First-principles data

1. (010)-oriented GeSiC surface (space group C2/m), 6.9 Å film: LDA calculated Eg 0.00 eV
2. (0001)-oriented Rb3Bi surface (space group P6_3/mmc), 17.4 Å film: WC calculated Eg 0.16 eV
3. ordered W0.2Mo0.8 (space group Fmmm): GGA-PBEsol calculated Eg 0.00 eV
4. (11-20)-oriented MgHgZnS3 surface (space group P3m1), 7.9 Å film: GLLB-SC calculated Eg 3.39 eV
5. ordered Hf0.25Ti0.25Zr0.5SiO4 (space group C2): PBE+U calculated Eg 2.86 eV
6. (11-20)-oriented ordered Mg0.5Hg0.5S surface (space group R3m), 8.1 Å film: LDA calculated Eg 1.68 eV
7. Al5GaN6, (10-10) film, about 9 Å thick ({11-20} on the underlying hexagonal axes), with In for the outermost Al: HSE06@PBE calculated Eg 2.09 eV
8. (11-20)-oriented TaInS2 surface (space group P-6m2), 10.0 Å film: GGA-PBE calculated Eg 0.00 eV
9. (010)-oriented ordered Ge0.5Si0.5O2 surface (space group Cmmm), 9.3 Å film: vdW-DF-cx calculated Eg 1.57 eV
10. (100)-oriented In3P2As surface (space group I-4m2), 8.5 Å film: HSE03 calculated Eg 1.53 eV
11. ZnWO4 (space group C2/c): r2SCAN0 calculated Eg 5.59 eV
12. Zn2AsBr (space group P2): HSEsol calculated Eg 1.09 eV
13. 2H-SiC (space group P63mc), (10-10) surface, 13.3 Å film, hydrogen-capped: HSE06@PBE calculated Eg 3.58 eV [measured: bulk SiC (2H, P63mc): band gap = 3.3 eV (indirect)]
14. chalcopyrite CuBS2: LDA calculated Eg 1.75 eV [measured: optical gap = 3.61 eV (at an unstated temperature, by diffuse reflectance, on a powder)]
15. (001)-oriented ε-FeSi surface, 4.4 Å film: SCAN (remark: doubtful) calculated Eg 0.00 eV [measured: bulk FeSi (P213): band gap = 0.04 eV (approximate value, correlation-induced gap)]
16. Li2ReCl6 (space group R-3): PBE+D3(BJ) calculated Eg 1.03 eV
17. LiI (space group Fm-3m): HSEsol calculated Eg 5.27 eV [measured: band gap = 5.9 eV]
18. otavite (CdCO3): B3LYP calculated Eg 5.06 eV
19. (11-20)-oriented ordered In0.8Ga0.2Sb surface (space group R3m), 4.6 Å film: GGA-PBEsol calculated Eg 1.03 eV [measured: bulk In0.8Ga0.2Sb (alloy, F-43m): band gap = 0.23 eV (polycrystal, 300 K, electrical and optical)]
20. rock-salt PbTe: LDA calculated Eg 0.56 eV [measured: band gap = 0.3 eV (rock-salt)]
21. InSb3Te6 (space group Cm), sheet, 2 layers: PBE+D3 calculated Eg 0.25 eV
22. AlB5N6 (space group P-62m): PBE0@PBE calculated Eg 5.91 eV
23. cubic diamond (C), (111) facet, 18.6 Å film, hydrogen-capped: HSE06@PBE calculated Eg 3.27 eV [measured: bulk C (diamond, Fd-3m): band gap = 5.5 eV (300 K)]
24. (11-20)-oriented CuPt-ordered In0.5Al0.5P surface (space group R3m), 4.0 Å film: PBE0@PBE calculated Eg 3.43 eV [measured: In0.5Al0.5P (zincblende random alloy, F-43m): smallest direct gap = 2.6 eV (film, low-temperature optical absorption)]
25. (100)-oriented LaScAl2O6 surface (space group Imm2), 7.9 Å film: LDA (remark: doubtful: the cell's symmetry or starting geometry may have kept it from a lower structure) calculated Eg 2.94 eV
26. CaSn2CuO4 (space group P4mm): PBE+D3(BJ) calculated Eg 0.00 eV
27. GeBiSbTe4 (space group R3m), sheet, 1 layer: GGA-PBE calculated Eg 0.36 eV [measured: bulk GeBiSbTe4 (trigonal, R-3m): band gap = 0.2 eV]
28. BiSbSe2I2 (space group Pmc2_1), sheet, 1 layer: HSE06@PBE calculated Eg 2.13 eV
29. Tl6Al2Ga4S3Se9 (space group Cm): PBE+D3(BJ) calculated Eg 0.21 eV
30. Cd2P3I (space group C2/c), (001) surface, 11.1 Å film: PBE+D3(BJ) (remark: doubtful: the gap is so narrow that the bands may be crossed or inverted) calculated Eg 0.10 eV [measured: bulk Cd2P3I (C2/c): band gap = 1.74 eV (powder)]
31. As2S3 (space group P2_1/c), sheet, 2 layers: HSE06@PBE calculated Eg 2.55 eV [measured: bulk As2S3 (monoclinic, P21/c): band gap = 2.6 eV]
32. Sc2O2Se (space group I4/mmm): HSE calculated Eg 1.96 eV